Sn(SO4)2 in No. 147 by HSE → volume 14.9 Å³ per atom
Rb2SrB3CN2 in No. 1 by r2SCAN+rVV10 → volume 26.3 Å³ per atom
Y2MoO6 in No. 150 by r2SCAN+U → volume 13.2 Å³ per atom; vs observed: Y2MoO6 (C2/c): volume 12.70 Å³/atom (diffraction)
Cs3Ti12Al2Sb6 in No. 12 by r2SCAN+rVV10 → volume 24.4 Å³ per atom
NiIn3 in No. 8 by r²SCAN → volume 21.5 Å³ per atom
Cs2SnS3 in C2/c by r²SCAN → volume 34.4 Å³ per atom
TaMnGa6 in No. 123 by r²SCAN → volume 15.3 Å³ per atom
Cr3Mo2O12 in No. 60 by r²SCAN → volume 12.7 Å³ per atom
ZrOsB in P-62m by r²SCAN → volume 13.4 Å³ per atom
Sr4Ti3Nb2O15 in No. 166 by r²SCAN → volume 12.6 Å³ per atom
Na3BiO3 in No. 217 by r²SCAN → volume 15.8 Å³ per atom
Ni4Pt4Cu6Sb5 in No. 82 by r²SCAN → volume 14.8 Å³ per atom
TlCa2Mo2ReO12 in No. 15 by r²SCAN → volume 14.4 Å³ per atom
K7AsS2 in No. 72 by HSE06+D3 → volume 31.0 Å³ per atom
Y2Ge2SCl in P4/nmm by r²SCAN → volume 21.0 Å³ per atom
Fe2Mo3O12 in Pbcn by r2SCAN+U → volume 16.6 Å³ per atom
Na2SrTeI2 in No. 72 by r2SCAN+rVV10 → volume 34.6 Å³ per atom
Ta2NbC2Sb in P63/mmc by r²SCAN → volume 14.1 Å³ per atom
Na5Sc2Sb3Se10 in No. 166, spin polarisation off by r2SCAN+rVV10 → volume 24.2 Å³ per atom
BaSr4ZnBeTiN6 in No. 129 by r²SCAN → volume 17.6 Å³ per atom
MgRhGa2 in Fm-3m by r²SCAN → volume 14.9 Å³ per atom
Nd2Si3O9 in No. 193 by r²SCAN → volume 14.3 Å³ per atom
Ba2Mg2Pd3Ag12 in No. 166 by r2SCAN-L → volume 20.6 Å³ per atom
TlRhO2(OH)2 in Pm by r2SCAN+rVV10 → volume 10.6 Å³ per atom